First-principles data

Calculations on NbMoN2 (space group P3m1, no. 156) (12 GPa) with PBEsol yield a volume of 11.7 Å³/atom. In experiments on unstrained NiCu2Zn (P4/mmm), the volume is 12.01 Å³/atom (diffraction). Calculations on NiCu2Zn (space group P4/mmm, no. 123) (+0.8% uniaxial deformation along [110]) with PBE yield a volume of 12.1 Å³/atom. Measurements on unstrained LiAsO3 (R-3) find a volume of 9.48 Å³/atom (diffraction). With PET-OMAD-S (machine-learned potential), we obtain for ilmenite-type lithium metaarsenate (+0.8% isotropic strain within the (0001) plane) a volume of 9.9 Å³/atom. With PBE+U, we obtain for V2SbO6 (space group P42nm, no. 102) a formation energy of -2.32 eV/atom. With PET-OMat-S (machine-learned potential), we obtain for MoAg (space group P4/mmm, no. 123) a formation energy of 0.50 eV/atom. With PBEsol+D3(BJ), we obtain for InGa2N3 (space group Imm2, no. 44) a formation energy of -0.58 eV/atom. Calculations on Na2ZnGe (space group Cmcm, no. 63) (+1.2% [010]/[100] shear strain) with revPBE (remark: doubtful) yield a density of states within about 0.2 eV of the Fermi level of 0.082 states/eV per atom. With PBE, we obtain for ZnGePAs (space group I212121, no. 24) a lattice constant a of 5.595 Å, a lattice constant b of 5.643 Å, a lattice constant c of 11.12 Å, a density of 4.613 g/cm³, a mean distance to the nearest neighbour of 2.404 Å and a shortest distance from Ge to its first shell of neighbours of 2.381 Å. Calculations on CaZrRh2In10 (space group Pmmm, no. 47) (-3.6% uniaxial deformation along [001]) with PBE yield a longest distance from Rh to its first shell of neighbours of 2.794 Å and a mean transverse strain of 1.095 %. With PBEsol, we obtain for Na2Zn2SiSe (space group P4mm) (-3% biaxial strain in the (001) plane) a lattice constant a of 4.035 Å, a lattice constant c of 7.215 Å, a density of 4.012 g/cm³, a mean distance to the nearest neighbour of 2.650 Å, a shortest distance from Se to its first shell of neighbours of 2.757 Å and a longest distance from Se to its first shell of neighbours of 2.967 Å. Calculations on a sheet of WMoS3Se (-0.8% in-plane uniaxial strain perpendicular to the shortest lattice vector) with r²SCAN yield a transverse strain in the plane of 0.197 %. Experiment gives SnO2 (P42/mnm) at ambient pressure a volume of 11.92 Å³/atom (diffraction). With PBE, we obtain for SnO2 (tin dioxide) (space group P42/nmc, no. 137) (2 GPa) a volume of 11.6 Å³/atom. Calculations on a sheet of CuGaBr4 (ε_biax = +4% in plane) with optB88-vdW yield an energy relative to the unstrained cell of 17.88 meV/atom and a mean in-plane stress, positive in tension of 1.551 N/m. With PBEsol, we obtain for ordered Mg0.75Zn0.25O (space group P4/mmm, no. 123) (10 GPa) a volume of 9.0 Å³/atom. With PBE, we obtain for MgCdSn2O6 (space group R3, no. 146) a hole mass (harmonic mean over directions) of 2.342 m_e. Calculations on B1 niobium carbide (ε_biax = -4.5% in the (111) plane, all other strains zero) with PBE yield a density of states within about 0.2 eV of the Fermi level of 0.339 states/eV per atom, a mean Fermi velocity of 8.482 10⁵ m/s, an energy relative to the unstrained cell of 113.6 meV/atom and a mean in-plane stress, positive in tension of -39.65 GPa. With LDA, we obtain for Al2NCl (space group P3m1, no. 156) (8 GPa) (remark: doubtful) a density of states within about 0.4 eV of the Fermi level of 0.161 states/eV per atom. In the lab, ScAlO3 (perovskite, Pnma) shows a density of 4.28 g/cm³. With PBEsol, we obtain for ScAlO3 (scandium aluminate) (space group R-3c, no. 167) a density of 4.236 g/cm³, a mean distance to the nearest neighbour of 1.911 Å, a lattice constant a of 5.119 Å, a lattice constant c of 12.43 Å and a mean distance from the Al site to its 6 nearest neighbours of 1.883 Å. Calculations on In2AlAs2Sb (space group Imm2, no. 44) (ε = +2% along [001], all other strain components zero) with LDA yield a calculated band gap of 0.00 eV. With PBE+D4, we obtain for ordered AlP0.5As0.5 (space group P-4m2, no. 115) an elastic Debye temperature of 448.3 K. With PBEsol, we obtain for PdIn (space group Pm-3m, no. 221) a volume of 17.1 Å³/atom. Calculations on TaVS2 (space group R-3m, no. 166) with SevenNet-l3i5 (machine-learned potential) (remark: doubtful: it relaxed to a cell whose proportions differ from the given one's by over 8%) yield a volume of 14.6 Å³/atom. With PBE, we obtain for Na2Te (sodium telluride) (space group Fm-3m, no. 225) (+2.4% uniaxial deformation along [111]) a lowest optical phonon at the zone centre (negative if imaginary) of 119.1 cm⁻¹ and a mean electronic relative permittivity of 4.331. Calculations on SiGe (space group R-3m) (-1% biaxial strain in the (11-20) plane) with PBEsol yield an energy relative to the unstrained cell of 2.585 meV/atom and a mean in-plane stress, positive in tension of -1.883 GPa. With PBE, we obtain for MgCo2O4 (magnesium cobaltite) (space group Pmmn, no. 59) (-2.4% isotropic strain within the (100) plane) an energy relative to the unstrained cell of 12.38 meV/atom and a mean in-plane stress, positive in tension of -8.704 GPa. Calculations on alpha-lithium aluminate with SevenNet-l3i5 (machine-learned potential) yield a shear modulus (Hill average) of 90.68 GPa, a Young's modulus (Hill average) of 224.1 GPa, an elastic constant C11 of 368.0 GPa, an elastic constant C12 of 96.60 GPa, an elastic constant C13 of 35.73 GPa and an elastic constant C33 of 242.7 GPa. With revPBE, we obtain for Cr2HfAlN4 (space group P2/m, no. 10) a magnetic moment of 0.64 μB/atom. With r²SCAN, we obtain for LaAlO3 (lanthanum aluminate) (space group Imma, no. 74) (+2.4% isotropic strain within the (001) plane) a longest distance from O to its first shell of neighbours of 1.948 Å and a strain normal to the (001) plane of -1.168 %. With WC, we obtain for Mg2Al5 (space group I4/mmm, no. 139) (-1.2% uniaxial deformation along [110]) a calculated band gap of 0.00 eV. Calculations on VMoN2 (space group P4/mmm, no. 123) (constrained to the HfMoN2 lattice) with PBEsol yield a magnetic moment of 0.19 μB/atom. With r2SCANh, we obtain for Ba3HfTi2O9 (space group P4mm) a calculated smallest direct gap of 3.226 eV. Calculations on TiMo (space group R-3m, no. 166) (1.5 GPa) with PBE yield a volume of 16.2 Å³/atom.